Simulation summary

When VTaO5 (P4/n) is calculated with r2SCAN+U, the high-frequency dielectric constant ε∞ is 4.97, the lowest zone-center optical phonon frequency is 72 cm-1, the maximum phonon frequency ω_max at Γ (with NAC) is 1028 cm-1, the lowest IR-active phonon frequency is 176 cm-1 and the Δn(0) is 2.15.
When Na2Zn4W4SiO16F6 (P-1) is calculated with r2SCANh, the net spin moment is 0.00 μB/atom.
We ran DFT (r2SCAN) on PaCoPb (F-43m) and found that its shear elastic modulus is 43 GPa and its Young's modulus of elasticity is 117 GPa.
When AlFeO3 (R-3) (temperature: 300) is calculated with Boltzmann equation in PET-OMat, on a structure that the potential relaxed and DFT didn't, the direction-averaged lattice thermal conductivity at room temperature from the phonon BTE with a machine-learning interatomic potential is 14.47 W/m·K, the lattice thermal conductivity along the most conductive direction at room temperature from the Boltzmann transport equation with a machine-learned potential is 15.51 W/m·K, the MLIP-BTE phonon thermal conductivity at room temperature, minimised over all directions is 13.96 W/m·K, the lattice thermal conductivity anisotropy ratio κ_max/κ_min at room temperature (BTE, machine-learned potential) is 1.11, the orientation-averaged phonon thermal conductivity at room temperature excluding phonon-isotope scattering (BTE with MLIP force constants) is 14.51 W/m·K and the mean ratio of phonon linewidth to phonon frequency at room temperature from the Boltzmann equation with MLIP force constants is 1.32 %.
We ran hybrid DFT (HSE06) on NbAlCa2O6 (P21/c) and found that its theoretical band gap is 5.18 eV.
We ran r2SCAN+U on MoMgO4 (P-1) and found that its V/N is 14.4 Å3/atom. When MoMgO4 (C2/m) is measured, the volume is 13.23 Å³/atom (293 K, diffraction).
When GaBP2 (I-42d) (temperature: 300) is calculated with hybrid DFT (HSE06), the lattice contribution to the thermal conductivity at room temperature, maximum over all directions (Boltzmann transport, HSE06) is 77.43 W/m·K, the average lattice thermal conductivity without isotope scattering at room temperature from the Boltzmann transport equation using HSE06 is 78.79 W/m·K, the relative contribution of four-phonon processes to the scattering of heat-carrying modes at room temperature, from the Boltzmann transport equation with HSE06 is 4.0 %, the HSE06 BTE mean free path Λ50 at 50% thermal conductivity accumulation at room temperature is 689.7 nm, the κph(300 K) along a from HSE06 Boltzmann transport calculations is 77.43 W/m·K and the lattice thermal conductivity along the b axis at room temperature from the Boltzmann transport equation with HSE06 is 77.43 W/m·K.
When Ga3InN4 (P63mc) is calculated with hybrid DFT (HSE06), the theoretical band gap is 2.35 eV. As measured, Ga3InN4 (alloy, P63mc) has a band gap of 2.55 eV (film, 105 nm, 295 K, optical transmission).
When CuLiTe (R-3m) is calculated with r2SCAN+D4, the theoretical band gap is 1.59 eV.
We ran DFT (r2SCAN) on SnOs4Pa2Li (P4/mmm) and found that its V/N is 18.0 Å3/atom.
We ran r2SCAN+U on OsCuF6 (P-1) and found that its shear elastic modulus is 21 GPa and its Young's modulus of elasticity is 52 GPa.
When VHfBiO6 (P21212) is calculated with an optimally tuned hybrid (PBE-based), the optimally tuned αSR is 24.2 % and the spread Ω of the Wannier function used in the optimal tuning is 1.11 Å².